Computed values

Within DFT (LDA), Nd4Mg3Co2 (P2/m) is found to have a heat of formation of -0.1 eV atom⁻¹.

Within a hydrogen-like model (on r²SCAN+rVV10's band mass), the Sb_i defect in SbAs3Se6 (No. 11) (remark: a hydrogen-like estimate) is found to have a donor level below the CBM (DD-RSH-CAM) of 0.00 eV.

Sr2CaTi3O9 (No. 123) was studied in DFT-r2SCAN, where its heat of formation equals -3.4 eV atom⁻¹.

the half-Heusler MnAuSn(110) surface was studied in DFT-r2SCAN, where its surface energy equals 1.1 J/m^2.

Within DFT-r2SCAN, YScO2 (No. 166) (face: (0 0 1)) is found to have a γ_(001) for the most stable termination of 1.14 J/m^2 and a work function of the most stable (001) termination of 2.83 eV.

The (210) surface of Zn2SnGeN4 (Pmn21) was studied in DFT-r2SCAN, where its ionisation energy I at the semilocal level equals 5.60 eV and its depth of the conduction band minimum below the vacuum level in semilocal DFT equals 4.59 eV.

RaCu2BiSb (No. 129) was studied in r²SCAN+rVV10, where its heat of formation equals -0.4 eV atom⁻¹.

Within DFT-r2SCAN, Bi3InS6 (No. 160) is found to have a total magnetic moment per atom of 0.0 Bohr magnetons per atom.

Within DFT-HSE06, BaCaGa4O8 (Imm2) is found to have a total magnetic moment per atom of 0.0 Bohr magnetons per atom.

AgCu3In4Se8 (No. 1) was studied in r²SCAN+rVV10, where its total magnetic moment per atom equals 0.0 Bohr magnetons per atom.

Within DFT-r2SCAN, Ca4Ti3O10 (Pbca) is found to have a total magnetic moment per atom of 0.0 Bohr magnetons per atom.

Within RPBE, the (010) surface of Ti3MoGa2 (Cmmm) is found to have an energy of hydrogen adsorption with the revised Perdew–Burke–Ernzerhof (RPBE) functional of -0.46 eV, a ΔE_ads(OH) at the RPBE level of -1.19 eV and a RPBE adsorption energy of H relative to that of OH of 0.73 eV.

Fe4Co8Ga3Ge (No. 166) was studied in DFT-r2SCAN, where its total magnetic moment per atom equals 1.3 Bohr magnetons per atom.

The Br_i defect in beta-gallium selenide was studied in the study of a defect in DD-RSH-CAM (with r²SCAN+rVV10's lattice and size correction), where its donor level below the CBM (DD-RSH-CAM) equals 0.68 eV, its DD-RSH-CAM acceptor ionisation energy of the defect, measured from the valence band edge equals 1.71 eV and its DD-RSH-CAM depth of the defect's deepest level from the nearer band edge equals 0.68 eV.

zirconium thallium carbide MAX phase was studied in DFT-r2SCAN, where its mass per unit volume equals 8.93 g/cm3, its decomposition energy (negative if stable) equals -63 meV atom⁻¹, its cohesive energy of the solid equals 6.02 eV atom⁻¹ and its DOS at the Fermi level equals 0.28 per eV per atom. As measured, it has a density of 9.17 g/cm³ (M2AX (211 MAX phase), theoretical density from lattice parameters).

Within r²SCAN+rVV10, YGa (No. 166) is found to have a mass per unit volume of 5.24 g/cm3, a cohesive energy of the solid of 4.18 eV atom⁻¹ and a DOS at the Fermi level of 0.628 per eV per atom.

CsCuMgS2 (No. 67) was studied in a hybrid's calculation of manganese's light (HSE06 ΔSCF on r²SCAN+U's structure, scaled to measurement), where its emission energy E_em of Mn²⁺ equals 2.082 eV.

the Y3Cu4Ge4(001) surface (No. 71) was studied in DFT-r2SCAN, where its surface energy equals 1.6 J/m^2.

Within DFT-r2SCAN, Mg36TcIr17 (No. 123) is found to have a mass per unit volume of 7.83 g/cm3, a decomposition energy (negative if stable) of 48 meV atom⁻¹, a cohesive energy of the solid of 3.81 eV atom⁻¹ and a DOS at the Fermi level of 0.32 per eV per atom.

the Sr2Pd2Sb(021) surface (No. 15) was studied in DFT-r2SCAN, where its E_vac − E_F equals 3.1 eV.

ZrCo4Ga3 (No. 166) was studied in DFT-r2SCAN, where its bulk modulus K equals 161 GPa.

ordered Sn0.75Ge0.25O2 (No. 71) was studied in DD-r²SCANH with spin-orbit coupling, where its DD-r2SCANH minimum direct gap minus fundamental gap equals 0.00 eV.

tetragonal lanthanum dicarbide was studied in r²SCAN+rVV10, where its average volume per atom equals 17 A^3/atom. Experiment gives LaC2 (I4/mmm) a volume of 16.95 Å³/atom (diffraction).

The (0001) surface of NaGdGa4 (P-6m2) was studied in DFT-r2SCAN, where its E_vac − E_F equals 2.4 eV.

Within DFT-r2SCAN, ErPtP (No. 187) is found to have a bulk modulus K of 143 GPa.

Within HSEsol, Hg3In2Se6 (No. 5) is found to have a calculated energy gap of 0.9 eV.

Within r²SCAN+rVV10, the (10-10) surface of ScTe (P63/mmc) is found to have a surface energy of 0.7 J/m^2.

the Sr3Al2Si2(001) surface (No. 71) was studied in DFT-r2SCAN, where its surface energy equals 0.5 J/m^2.

Within r²SCANh, Ag4BeGa3(SO4)8 (P1) is found to have a heat of formation of -1.4 eV atom⁻¹.

Within DFT-HSE06, YVO4 (I41/amd) is found to have a heat of formation of -3.2 eV atom⁻¹.

Within r²SCAN+U, YbVO3 (P-1) is found to have a heat of formation of -3.1 eV atom⁻¹.

BiAlS3 (No. 40) was studied in G0W0 with spin-orbit coupling, where its calculated energy gap equals 2.5 eV.